Within r2SCAN+U, PbMnO4 (space group I41md) is found to have a density ρ of 7.79 g/cm³ and a formation energy ΔE_cp relative to the most competing phases of 123 meV/atom. Bi3IrS3 (space group R3) was studied in HSE06 hybrid DFT, where its theoretical minimum direct energy gap equals 0.93 eV. Within HSE06 hybrid DFT, DyB3O6 (space group C2/c) (remark: 4f levels left out) is found to have a theoretical electronic band gap of 7.1 eV. Within DFT (PBE), Ir4Sn7Sb6 (space group R-3) is found to have a density ρ of 9.06 g/cm³, a formation energy ΔE_cp relative to the most competing phases of 102 meV/atom, a cohesive energy of the solid of 4.14 eV per atom and a DOS(E_F) of 0.58 per eV per atom. ScPtIn (space group P-62m) was studied in r2SCAN meta-GGA, where its theoretical electronic band gap equals 0.0 eV. Within r2SCAN+rVV10, AgF2 (space group Immm) is found to have a highest magnetic moment on any atom of 0.54 Bohr magnetons, a volume magnetization μ_0M of 0.00 T and an energy of the lowest non-ferromagnetic order relative to the ferromagnetic state of -22 meV per magnetic atom. Measurements on AgF2 (orthorhombic, Pbca) find an ordered moment of 0.66 μB (for Ag, 4.2 K). KMgCuC4 (space group P4222) was studied in r2SCAN meta-GGA, where its E_f equals 0.3 eV per atom. Within the learned potential PET-OMATPES, SrMn5O6 (space group P31m) is found to have a MLIP energy of the lowest competing structure found relative to the crystal (both relaxed with the same MLIP) of 23 meV/atom. Li2CoO3 (space group C2/m) was studied in r2SCAN meta-GGA, where its density ρ equals 4.22 g/cm³, its formation energy ΔE_cp relative to the most competing phases equals -18 meV/atom and its cohesive energy of the solid equals 4.48 eV per atom. Within r2SCAN+U, NiTcO3 (space group Pnna) is found to have a magnetic moment of 0.0 μB per atom. LaPt3Be2 (space group P6/mmm) was studied in r2SCAN meta-GGA, where its lowest zone-centre optical mode frequency equals 73 cm^-1 and its frequency of the highest optical mode at q = 0 neglecting LO–TO splitting equals 538 cm^-1. Within HSE06 hybrid DFT, CaPtO3 (space group P6322) is found to have a magnetic moment of 0.0 μB per atom. La3BiO2S4 (space group P4/nmm) was studied in r2SCANh, where its theoretical electronic band gap equals 0.8 eV. MnCo3NiGa3 (space group R-3m) was studied in DFT (PBE), where its theoretical electronic band gap equals 0.0 eV. Within r2SCAN+rVV10, HfZr2Se4S2 (space group P3m1) is found to have a magnetic moment of 0.0 μB per atom. Sr4Fe3MoO12 (space group Cm) was studied in r2SCAN+U, where its magnetic moment equals 0.0 μB per atom. MgPd2H (space group P6222) was studied in r2SCAN meta-GGA, where its V/N equals 13 Å^3/atom. Sr3TiO5 (space group P4/mmm) was studied in r2SCAN meta-GGA, where its theoretical electronic band gap equals 2.5 eV. Mn6Ru2Zn (space group I4/mmm) was studied in r2SCAN meta-GGA, where its E_f equals -0.1 eV per atom. Cs2MnPdCl6 (space group P4/mmm) was studied in r2SCAN+U, where its density ρ equals 4.07 g/cm³, its formation energy ΔE_cp relative to the most competing phases equals 21 meV/atom and its DOS(E_F) equals 0.09 per eV per atom. Within r2SCAN+rVV10, CsAuC2 (space group P4/mmm) is found to have a theoretical electronic band gap of 1.9 eV. SrMnGe (space group P4/nmm) was studied in r2SCAN meta-GGA, where its highest magnetic moment on any atom equals 4.03 Bohr magnetons, its volume magnetization μ_0M equals 0.00 T and its energy of the lowest non-ferromagnetic order relative to the ferromagnetic state equals -280.1 meV per magnetic atom. As measured, SrMnGe (P4/nmm) has an ordered moment of 3.29 μB (powder, for Mn, neutron diffraction). Within r2SCAN meta-GGA, HfTa2Os2B2 (space group Cmmm) is found to have a magnetic moment of 0.0 μB per atom. Ca4Mn3O7 (space group C2/m) was studied in r2SCAN+U, where its V/N equals 13 Å^3/atom. ThOSe (space group P4/nmm) was studied in r2SCAN meta-GGA, where its density ρ equals 9.42 g/cm³, its formation energy ΔE_cp relative to the most competing phases equals -117 meV/atom and its cohesive energy of the solid equals 6.99 eV per atom. Measurements on ThOSe (P4/nmm) find a density of 9.61 g/cm³ (PbFCl type, directly measured density). Within r2SCAN meta-GGA, KB5C (space group P4mm) is found to have an E_f of -0.2 eV per atom. Within optB86b-vdW, marcasite-type RuSb2 is found to have an E_f of -0.2 eV per atom. In experiments on it, the formation enthalpy is -50.4 kJ/mol (give or take 0.016, by direct synthesis calorimetry). Within r2SCAN meta-GGA, Chevrel-phase BaMo6S8 is found to have an E_f of -1.1 eV per atom. Au2Ga2Bi (space group P-3m1) was studied in r2SCAN meta-GGA, where its E_f equals -0.1 eV per atom. Ba3Ir2O9 (space group R-3m) (transition: Néel) was studied in r2SCAN linear response, mean field, where its T_N^MFA (linear response) equals 357 K. rock-salt BaSe was studied in r2SCAN+rVV10, where its bulk modulus B_0 equals 41 GPa. Experimentally, it has a bulk modulus of 36 GPa (NaCl type, mean cation polyhedral modulus, equals crystal's by symmetry). Ba2Cu3O4Br2 (space group I4/mmm) was studied in r2SCAN+rVV10, where its density ρ equals 5.15 g/cm³, its formation energy ΔE_cp relative to the most competing phases equals 3 meV/atom and its cohesive energy of the solid equals 4.52 eV per atom.